We ran Stillinger-Weber (force field) on Cd3ZnSe4 in Amm2 (strained +2.4% in shear between [010] and [100]) and found that its lowest zone-center optical phonon frequency (negative if imaginary) is 73.22 1/cm.
When Zr3S4Te2 in P-3m1 (+1% (0001) biaxial strain, out-of-plane dimension fixed) is calculated with rVV10, the D(E) averaged from about 0.2 eV below to about 0.2 eV above E_F is 0.272 states/eV per atom, the strain energy is 1.921 meV per atom and the average in-plane stress (tensile positive) is 1.241 GPa.
We ran PET-OMAD-S (machine-learned potential) on Ba2ScZrO6 in Fm-3m and found that its polycrystalline longitudinal sound velocity is 6.329 km/s, its isotropic aggregate V_S is 3.556 km/s and its θ_D^el is 483.1 K.
We ran RPA@r²SCAN on delta′-dititanium nitride and found that its E_f is -1.3 eV atom⁻¹. Experimentally, Ti2N (P42/mnm) has a formation enthalpy of -397.4 kJ/mol (handbook value quoted as experimental).
We ran r2SCAN on CaPdPtGa2 in I-4m2 and found that its ρ(300 K) is 22 uOhm cm.
When WRu2Ni in P4/mmm (uniaxial strain ε = -1% along [001]) is calculated with HSE06 (remark: without LO-TO splitting), the highest Γ-point phonon frequency is 256 1/cm.
When In4N2PAs in Pm is calculated with HSE06 (remark: without LO-TO splitting), the highest Γ-point phonon frequency is 509 1/cm.
When LaRuRhAs2 in I-4m2 is calculated with PET-MAD-S 1.6 (machine-learned potential) (remark: without LO-TO splitting), the highest Γ-point phonon frequency is 261 1/cm.